We ran DFT-PBEsol on the Ga_Cd defect in Zn₃CdMg₂O₆ in P3m1 (1 in 4) and found that its calculated widest gap near the Fermi level is 1.163 eV and its calculated gap between filled and empty levels is 0.000 eV.
We ran HSEsol on SnSi₃ in P3̄m1 and found that its calculated widest gap near the Fermi level is 0.412 eV and its calculated gap between filled and empty levels is 0.412 eV.
When the Liᵢ (q = 0) defect in t-Se (under +3% of biaxial strain in the (0001) plane, 27-atom cell) is calculated with rev-vdW-DF2, the calculated widest gap near the Fermi level is 0.757 eV and the calculated gap between filled and empty levels is 0.000 eV. Experiment gives undoped Se (hexagonal selenium, P3121) a band gap of 1.8 eV (quoted experimental value).
When the Oᵢ (q = 0) defect in SnMg₄SiO₈ in F4̄3m (28-atom cell) is calculated with HSE06@PBE, the calculated widest gap near the Fermi level is 4.389 eV and the calculated gap between filled and empty levels is 4.389 eV.